DFT results

Mn3Ni (Pm-3m) was studied in LDA (remark: doubtful), where its density of states within about 0.2 eV of the Fermi level equals 1.290 states/eV per atom and its mean Fermi velocity equals 2.797 10⁵ m/s.
Within HSE06, Hf2Pb (Cmcm) (on the lattice of Ti2Pb) (remark: doubtful: it relaxed to a cell whose proportions differ from the given one's by over 8%) is found to have a density of states within about 0.2 eV of the Fermi level of 0.468 states/eV per atom.
Within PBEsol, NiAg3In2 (Pm) (on the lattice of AuAg3In2) is found to have a density of states within about 0.2 eV of the Fermi level of 0.387 states/eV per atom, a Drude plasma energy (mean over directions) of 5.333 eV and a resistivity times mean free path, ρλ (mean over directions) of 13.17 10⁻¹⁶ Ω m².
Within r2SCAN, VNi2 (Cmcm) is found to have a density of states within about 0.2 eV of the Fermi level of 0.684 states/eV per atom, a spin polarisation near the Fermi level of 0.24 %, a shear modulus (Hill average) of 86.23 GPa, a Young's modulus (Hill average) of 229.8 GPa, a largest spin moment on one atom of 0.510 μB and a Poisson's ratio (Hill average) of 0.333.
Zr2VN (Immm) was studied in PBEsol, where its density of states within about 0.2 eV of the Fermi level equals 0.890 states/eV per atom, its mean Fermi velocity equals 2.282 10⁵ m/s, its shear modulus (Hill average) equals 68.35 GPa, its Young's modulus (Hill average) equals 179.4 GPa, its Drude plasma energy (mean over directions) equals 3.226 eV and its resistivity times mean free path, ρλ (mean over directions) equals 12.99 10⁻¹⁶ Ω m².
Within HISS, Ba2CaLaSb2 (P-4m2) (remark: doubtful: the average over energy may be far from the value at the Fermi level itself, and can even change the other way) is found to have a density of states within about 0.2 eV of the Fermi level of 1.209 states/eV per atom.
Within r2SCAN, Ag2BC2 (I4/mmm) (on the lattice of Mg2BC2) is found to have a density of states within about 0.2 eV of the Fermi level of 0.517 states/eV per atom.
Ba3LaC4 (I4/mmm) (on the lattice of Ba3LaO4) was studied in r2SCAN (remark: doubtful: a missing or small moment may come from starting with too little spin, or none), where its density of states within about 0.2 eV of the Fermi level equals 0.856 states/eV per atom.
Within LAK, IrCu (P4/nmm) is found to have a density of states within about 0.2 eV of the Fermi level of 0.624 states/eV per atom and a mean Fermi velocity of 3.540 10⁵ m/s.
Within HSE06, Hf2WN3 (Immm) is found to have a density of states within about 0.2 eV of the Fermi level of 0.219 states/eV per atom.
Sc2Te (I4/mmm) (+3% biaxial strain in the (001) plane, other dimensions held) was studied in PBEsol, where its density of states within about 0.2 eV of the Fermi level equals 1.056 states/eV per atom, its energy relative to the unstrained cell equals 19.90 meV/atom and its mean in-plane stress, positive in tension equals 4.444 GPa.
W2ZrTiN4 (P3m1) was studied in r2SCAN, where its density of states within about 0.2 eV of the Fermi level equals 0.463 states/eV per atom.
ScYPt2 (P4/mmm) was studied in r2SCAN, where its density of states within about 0.2 eV of the Fermi level equals 0.548 states/eV per atom, its mean Fermi velocity equals 6.969 10⁵ m/s, its Drude plasma energy (mean over directions) equals 6.662 eV, its Drude plasma energy (in the basal plane) equals 6.695 eV, its Drude plasma energy (along c) equals 6.597 eV and its resistivity times mean free path, ρλ (mean over directions) equals 8.954 10⁻¹⁶ Ω m².
Y2Sc2Se3S (Pm) was studied in LDA, where its density of states within about 0.2 eV of the Fermi level equals 0.282 states/eV per atom.
Within PBEsol, ordered Hf0.5Ti0.5Si2 (C2/m) is found to have a density of states within about 0.2 eV of the Fermi level of 0.519 states/eV per atom, a Drude plasma energy (mean over directions) of 5.894 eV and a resistivity times mean free path, ρλ (mean over directions) of 9.751 10⁻¹⁶ Ω m².
Within PBEsol, Heusler ZrCu2In is found to have a density of states within about 0.2 eV of the Fermi level of 0.332 states/eV per atom and a mean Fermi velocity of 6.892 10⁵ m/s.
Experimentally, unstrained MnAlGe (P4/nmm) has an ordered moment of 1.4 μB (powder, for Mn, neutron diffraction). Cu2Sb-type MnAlGe (-1% biaxial strain in the (110) plane) was studied in rev-vdW-DF2, where its density of states within about 0.2 eV of the Fermi level equals 0.605 states/eV per atom, its spin polarisation near the Fermi level equals -53.45 %, its largest spin moment on one atom equals 1.747 μB, its energy relative to the unstrained cell equals 2.805 meV/atom and its mean in-plane stress, positive in tension equals -2.896 GPa.
CoSi (Pnma) (-1.2% biaxial strain in the (001) plane) was studied in SG4, where its density of states within about 0.2 eV of the Fermi level equals 0.550 states/eV per atom, its energy relative to the unstrained cell equals 3.660 meV/atom and its mean in-plane stress, positive in tension equals -4.486 GPa.
Within LDA, Cu2VS4 (P-42m) (+2.4% biaxial strain in the (001) plane) is found to have a density of states within about 0.2 eV of the Fermi level of 0.711 states/eV per atom, an energy relative to the unstrained cell of 7.800 meV/atom and a mean in-plane stress, positive in tension of 2.648 GPa.
Within mBEEF, HgHf2Ti (P4/mmm) (remark: doubtful) is found to have a density of states within about 0.2 eV of the Fermi level of 0.944 states/eV per atom.
Ta2Mo3VC3 (P3m1) was studied in PBEsol, where its density of states within about 0.2 eV of the Fermi level equals 0.457 states/eV per atom, its shear modulus (Hill average) equals 148.1 GPa, its Young's modulus (Hill average) equals 375.5 GPa, its elastic constant C11 equals 491.9 GPa, its elastic constant C12 equals 142.7 GPa and its elastic constant C13 equals 168.3 GPa.
Within PBEsol, Sr2MnO2Cl2 (I4/mmm) is found to have a density of states within about 0.2 eV of the Fermi level of 0.323 states/eV per atom, a spin polarisation near the Fermi level of -71.73 % and a largest spin moment on one atom of 3.481 μB.
Ta2AuZn (P4/mmm) was studied in WC, where its density of states within about 0.2 eV of the Fermi level equals 0.575 states/eV per atom and its mean Fermi velocity equals 5.338 10⁵ m/s.
In3AlN3Sb (P3m1) (on the lattice of In3AlN3As) was studied in WC, where its density of states within about 0.2 eV of the Fermi level equals 0.108 states/eV per atom.